{"compound": "rock-salt calcia", "system": "-3% uniaxial strain along [110]", "method": "DFT-r2SCAN", "E_strain [meV per atom]": 8.271, "tension-positive uniaxial stress [GPa]": -6.224}
{"compound": "Hg3S2Se", "space_group": "Pmn21", "method": "DFT-r2SCAN", "volumetric mass density [g/cm³]": 7.591, "average nearest-neighbor distance ⟨d_NN⟩ [Å]": 2.580, "a-axis length [Å]": 4.246, "b-axis length [Å]": 12.77, "unit cell dimension c [Å]": 6.013, "⟨d⟩ from the Hg site to its 4 NNs [Å]": 2.605}
{"compound": "AlGaNSb", "space_group": "Pmn21", "method": "DFT-PBEsol", "formation energy [eV per atom]": -0.20}
{"compound": "B3Sb2P", "space_group": "Cmc21", "method": "DFT (LDA)", "remark": "doubtful: it includes the strain energy of another functional's geometry", "formation energy [eV per atom]": 0.13}
{"compound": "monoclinic hafnium dioxide", "space_group": "P21/c", "system": "-3.6% uniaxial strain along [100], other dimensions held", "method": "DFT-r2SCAN", "average nearest-neighbor distance ⟨d_NN⟩ [Å]": 2.042, "shortest bond length from O to its first coordination sphere [Å]": 2.010, "first-shell O bond distance (max.) [Å]": 2.205}
{"compound": "ordered Mg0.6Zn0.4Se0.4Te0.6", "space_group": "R3m", "system": "+3% biaxial strain in the (10-10) plane", "method": "BLYP", "cell volume per atom [Å³ per atom]": 32.9}
{"compound": "lithium zinc orthophosphate", "space_group": "I-4", "method": "r2SCAN0", "calculated VBM–CBM gap [eV]": 7.35}
{"compound": "Pd5Ca", "space_group": "P6/mmm", "method": "DFT (LDA)", "calculated VBM–CBM gap [eV]": 0.00}
{"compound": "Ba2SH2", "space_group": "P-3m1", "system": "at 4.5 GPa", "method": "r2SCAN+D3(BJ)", "remark": "without LO-TO splitting", "top zone-centre optical mode [cm-1]": 849}
{"compound": "lonsdaleite elemental silicon", "system": "+1% biaxial strain in the (11-20) plane", "method": "PET-OMAD-S (machine-learned potential)", "lowest optical-branch frequency at the BZ center (negative for an imaginary mode) [cm-1]": 90.18}
{"compound": "Ta2YGe2", "space_group": "I4/mmm", "method": "DFT-PBEsol", "c-axis resistivity–mean free path product [10⁻¹⁶ Ω m²]": 30.83}
{"compound": "MoSrF6", "space_group": "C2/m", "system": "+1.5% biaxial strain in the (100) plane", "method": "DFT-HSE06", "net spin moment [Bohr magnetons per atom]": 0.25}
{"compound": "SnMg3Te4", "space_group": "P4/mmm", "method": "DFT-HSE06", "cell volume per atom [Å³ per atom]": 27.8}
{"compound": "Al2WMo", "space_group": "P4mm", "method": "PBEsol+DMFT", "calculated VBM–CBM gap [eV]": 0.00}
{"compound": "ordered Zr0.25Ti1.75N", "space_group": "Imm2", "method": "DFT (LDA)", "calculated VBM–CBM gap [eV]": 0.00}
{"compound": "Sn2CuSb", "space_group": "R3m", "method": "DFT-r2SCAN", "remark": "doubtful", "average Fermi velocity [10⁵ m/s]": 8.941}
{"compound": "Mn4Fe", "space_group": "I4/m", "system": "at 12 GPa", "method": "MS-B86bl", "net spin moment [Bohr magnetons per atom]": 0.00}
{"compound": "silicon(IV) sulfide", "space_group": "Pna21", "experiment": "SiS2 (I-42d): volume = 21.34 Å³/atom (diffraction)", "method": "r2SCAN+D4", "cell volume per atom [Å³ per atom]": 21.5}
{"compound": "Sc3YO6", "space_group": "R-3", "method": "DFT-PBEsol", "formation energy [eV per atom]": -3.56}
{"compound": "TiSrP2O8", "space_group": "C2/m", "system": "on the lattice of SrHfP2O8", "method": "DFT-PBEsol", "one-third of the trace of the high-frequency dielectric tensor": 3.564, "directionally averaged long-wavelength refractive index": 1.888}
{"compound": "Nb2Ca3O8", "space_group": "C2/m", "method": "DFT-r2SCAN", "formation energy [eV per atom]": -3.12}
{"compound": "Ba4AsP11", "space_group": "P1", "method": "DFT-r2SCAN", "maximum zone-centre vibrational frequency of the computational cell [cm-1]": 460.2, "mixing enthalpy with respect to P21/c BaP3 and P21/c BaAs3 [meV per atom]": 1.845}
{"compound": "Hf2O", "space_group": "P-3m1", "method": "DFT (LDA)", "cell volume per atom [Å³ per atom]": 14.6}
{"compound": "PtZr2Si2", "space_group": "Immm", "method": "r2SCAN+SOC", "formation energy [eV per atom]": -1.10}